Calculated properties

1. C5H5NO3S (space group P21/c, No. 14), at 6 GPa: PET-OMat-S+D3(BJ) (machine-learned potential) lowest optical phonon at the zone centre (negative if imaginary) 37.90 cm⁻¹
2. Y2Pd5Si2 (space group P4/mmm): PBEsol bulk modulus 146 GPa
3. Lu3PdNi2 (space group P4/mmm, No. 123): LDA (VWN) density of states within about 0.2 eV of the Fermi level 0.583 states/eV per atom
4. Cu2CdHfSe4 (space group I-42m, No. 121), +0.5% strain applied along the [001] axis: MACE-MPA-0 (machine-learned potential) volume 25 Å³/atom
5. Nb5Pt (space group C2/m, No. 12): HSE06 volume 17 Å³/atom
6. MoCu2B4 (space group Immm), +2.25% uniaxial strain along [010]: PBEsol volume 9 Å³/atom
7. Ta4Co7Ag (space group R-3m), -3% uniaxial strain along [1-100]: r2SCAN lattice constant c 24.97 Å, density 12.90 g/cm³, mean distance to the nearest neighbour 2.475 Å, shortest distance from Co to its first shell of neighbours 2.319 Å, longest distance from Co to its first shell of neighbours 2.560 Å, mean transverse strain 1.118 %
8. Mg2Al2O5 (space group P63/mmc, No. 194): PBEsol lowest optical phonon at the zone centre (negative if imaginary) 48.26 cm⁻¹, mean electronic relative permittivity 3.201, reflectance at 589 nm 8.654 %, refractive index at 589 nm 1.834, extinction coefficient at 589 nm 0.000, refractive index at 193 nm 2.057
9. Cl (space group Cmce, No. 64), +1.5% strain applied along the [100] axis: HSE06+D3 (remark: doubtful: the cell may not be fully relaxed) volume 32 Å³/atom; vs experiment: unstrained Cl (Cmce): volume = 28.35 Å³/atom (100 K, diffraction)
10. Pd3Te8 (space group R-3): rSCAN density of states within about 0.4 eV of the Fermi level 0.513 states/eV per atom
11. Li2CN2 (space group I4/mmm, No. 139), +1% equibiaxial strain in (001), other strain components zero: PBEsol (remark: without LO-TO splitting) top optical phonon 2062 cm-1; vs experiment: unstrained Li2CN2 (I4/mmm): highest zone-centre phonon = 2035 cm⁻¹ (powder, diffuse-reflectance FTIR)
12. HfMo7 (space group P4/mmm, No. 123): PBEsol volume 16 Å³/atom